Simulation summary

As measured, LaNbO4 (C2/c) has a band gap of 4.35 eV (monoclinic fergusonite, powder, UV-vis diffuse reflectance). DFT-HSE06 predicts that m-lanthanum orthoniobate has a calculated band-gap energy of 5.49 eV.
DFT-r2SCAN predicts that a La dopant on a Sr site (La_Sr) in orthorhombic Cu₃PdSn₄Sr₂ in No. 21 (1 in 6) has a substitution energy of -0.68 eV.
MS1 gives hexagonal indium monophosphide in No. 194 a density of states N(E) averaged over approximately E_F ± 0.4 eV of 0.310 states/eV per atom.
DFT-HSE06 predicts that Ge substituting for Sn in antiperovskite Ba3SnO in Pm-3m (1 in 7) has a calculated gap between the highest occupied and lowest unoccupied levels of 0.000 eV.
DFT-r2SCAN gives a neutral vacant Pd site (Va_Pd) (site 3 of 5) in tetragonal AgNbPd₁₄ in No. 123 (32-atom cell, from the pure elements) a formation energy of 1.50 eV.
r2SCAN+D3(BJ)-ATM predicts that a neutral vacant Rb site (Va_Rb) (site 1 of 3) in monoclinic ordered Cs₀.₅Rb₁.₅CdSn in No. 6 (32-atom cell, from the pure elements) has a formation energy of 1.35 eV.
DFT-PBEsol gives a Mo dopant on a Cr site (Mo_Cr) in tetragonal Cr₂Pd₉Zn in No. 123 (1 in 8) (remark: not the ground state) a unit-cell edge length a of 3.841 Å, a lattice constant c of 11.55 Å, an average nearest-neighbor distance at the 12-coordinate dopant site of 2.702 Å and a change in cell volume per atom of 0.409 %.
MACE-MPA-0 (machine-learned potential) predicts that a (112̄0)-oriented rhombohedral C₄MoTi₃ surface in No. 166 (7.6 Å film) has a surface energy γ of 3.09 J/m².
BEEF-vdW gives neutral interstitial N (Nᵢ) in monoclinic ordered Sr₀.₂₅Ca₀.₇₅Zn₂ in No. 8 (36-atom cell, from the pure elements) (remark: doubtful: it includes the strain energy of another functional's geometry) a formation energy of 0.27 eV.
DFT-r2SCAN gives a (110)-oriented tetragonal Ge₂MoSi₄W₂ surface in No. 107 (4.6 Å film) a surface energy γ of 2.10 J/m².
MGGAC predicts that a (110)-oriented tetragonal AlAuTi surface in No. 107 (10.4 Å film) has a density of states N(E) averaged over approximately E_F ± 0.2 eV of 0.712 states/eV per atom.
DFT-r2SCAN gives a neutral vacant Sr site (Va_Sr) in tetragonal GaNRuSr₂ in No. 123 (30-atom cell) a largest atomic shift in the host crystal of 1.441 Å.
DFT (LDA) predicts that a sheet of TaMoReS6 has a calculated maximum gap around the Fermi energy of 1.054 eV and a calculated gap between the highest occupied and lowest unoccupied levels of 1.054 eV.
DFT-HSE06 predicts that a Ge dopant on an Al site (Ge_Al) in hexagonal Al₂Ni₃Sr in No. 191 (1 in 12) has a substitution energy of -0.08 eV.
DFT-HSE06 predicts that a neutral vacant Ge site (Va_Ge) (site 3 of 3) in tetragonal Ge₇Rh₅ in No. 107 (36-atom cell) (remark: doubtful: the average over energy may be far from the value at the Fermi level itself, and can even change the other way) has a density of states N(E) averaged over approximately E_F ± 0.4 eV of 0.331 states/eV per atom.
SevenNet-l3i5 (machine-learned potential) predicts that a neutral Mg-on-Au antisite (site 3 of 5) in MgMnAu14 in P4/mmm (32-atom cell, from the pure elements) has a formation energy of -1.53 eV.
DFT-PBEsol gives Au6GeBi2 in P-3m1 a volume per atom of 20.2 Å³ per atom.
DFT-r2SCAN gives Ga substituting for Sb in Pd2InSb in P-6m2 (1 in 8) a density of states N(E) averaged over approximately E_F ± 0.4 eV of 0.453 states/eV per atom.
HSE06+D3(BJ) gives orthorhombic CaS₅Sn₂ in No. 59 a m_e* of 0.32 m0.
DFT-PBEsol predicts that a neutral vacant Pt site (Va_Pt) in cubic HfPdPtSc in No. 216 (32-atom cell) has a density of states N(E) averaged over approximately E_F ± 0.4 eV of 0.875 states/eV per atom.
DFT-r2SCAN predicts that a (112̄0)-oriented trigonal Co₂CuTi₃ surface in No. 164 (8.4 Å film) (remark: doubtful) has a density of states N(E) averaged over approximately E_F ± 0.2 eV of 0.754 states/eV per atom, a spin polarization near E_F of -6.87 % and a largest on-site spin moment of 1.479 μB.
DFT-PBEsol gives a P dopant on a Te site (P_Te) in cubic Cu₃NiTe₄ in No. 215 (1 in 16) a density of states N(E) averaged over approximately E_F ± 0.4 eV of 0.667 states/eV per atom.
DFT-r2SCAN predicts that a neutral vacant Sc site (Va_Sc) (site 2 of 3) in rhombohedral scandium sesquiselenide in No. 148 (40-atom cell, Sc-rich) has a formation energy of 7.98 eV.
vdW-DF-C09 predicts that a (101) thin film of CuIrRu (about 10 Å thick) has a calculated band-gap energy of 0.00 eV.